DFT results

[GLLB-SC] ordered Al0.75In0.25P (P-43m), +0.5% biaxial strain in the (001) plane: electron effective mass = 0.37 m_0
[LDA] half-Heusler NiSbZn, +1.5% uniaxial strain along [111], other dimensions held: computed bandgap energy = 0.0 eV
[PBEsol] AlHf3PbZr3 (R-3): volume per atom = 21 Å³/atom
[MACE-MPA-0 (machine-learned potential)] InGaAl2O6 (Cm) (remark: without LO-TO splitting): ω_max(Γ) = 770 1/cm
[LDA] ordered AlSe0.75S0.25 (P3m1): computed min. direct gap = 2.164 eV
[PBE] AsFeSb (Pmn21), +1% biaxial strain in the (001) plane, other dimensions held (remark: without LO-TO splitting): ω_max(Γ) = 286 1/cm
[r2SCAN] KInP2S7 (C2): computed bandgap energy = 2.5 eV
[PBEsol] Al4Co15 (P4/mmm), -3% biaxial strain in the (001) plane, other dimensions held: magnetic moment = 1.0 Bohr magnetons per atom
[PBE] scandium sesquiselenide (Pnma): volume per atom = 21 Å³/atom
[PBE] GeO7SiY2 (Cm): avg. NN distance at the Y site (6 neighbors) = 2.287 Å
[HSE06@PBE] yttrium monoaluminate (I4/mcm): computed bandgap energy = 5.5 eV
[PET-OMat-S (machine-learned potential)] Co3Ir2Si10 (R-3m), -2.4% biaxial strain in the (010) plane, other dimensions held: E_strain = 18.42 meV atom⁻¹, average in-plane stress (tensile positive) = -9.767 GPa
[PBE+U] F2K2Mn2O3 (C2/m): formation energy from the elements = -2.2 eV atom⁻¹
[GW (G0W0@PBE)] rock salt zinc(II) oxide (Fm-3m), +1% biaxial strain in the (001) plane, other dimensions held: computed min. direct gap = 3.164 eV [experimental value: unstrained ZnO (P63mc): band gap = 3.37 eV (300 K)]
[PBEsol] Al2PtZn (P-3m1): formation energy from the elements = -0.4 eV atom⁻¹
[HSE06@PBE] SSe2Zn3 (P3m1), +0.5% uniaxial strain along [1-100]: computed min. direct gap = 2.465 eV
[HSE06@PBE] SnPtS4 (P3m1), -0.8% uniaxial strain along [11-20]: computed bandgap energy = 1.4 eV
[CHGNet 0.3.0 (machine-learned potential)] ordered GaAs0.5Sb0.5 (Pmm2), +2% biaxial strain in the (001) plane: volume per atom = 27 Å³/atom
[PBEsol] C2GeTi (P63mc), +1.6% biaxial strain in the (0001) plane: volume per atom = 13 Å³/atom
[PBEsol] YSc2GaN4 (I4/mmm): C13 = 135.4 GPa, C33 = 385.3 GPa, C44 = 128.2 GPa, Poisson's ratio from the Hill-averaged bulk and shear moduli = 0.240, longitudinal wave speed cL in a polycrystal = 8.131 km/s, transverse elastic wave velocity in the polycrystal = 4.753 km/s
[rev-vdW-DF2] iron monotelluride (Cmme): volume per atom = 22 Å³/atom [experimental value: FeTe (P63/mmc): volume = 17.67 Å³/atom (diffraction)]
[PBEsol] AlCoNbRu (P4mm), -0.8% biaxial strain in the (001) plane: computed bandgap energy = 0.0 eV
[PBE] CoCu2Ni (Pmm2): lattice parameter along the a axis = 2.491 Å, unit cell dimension b = 4.227 Å, lattice constant c = 4.362 Å, theoretical density = 8.846 g cm⁻³, avg. NN distance rNN = 2.491 Å, shortest Co–X distance (X in the first shell) = 2.491 Å
[r2SCAN] As3B4In4Sb5 (Pmm2), -1.5% uniaxial strain along [100]: volume per atom = 24 Å³/atom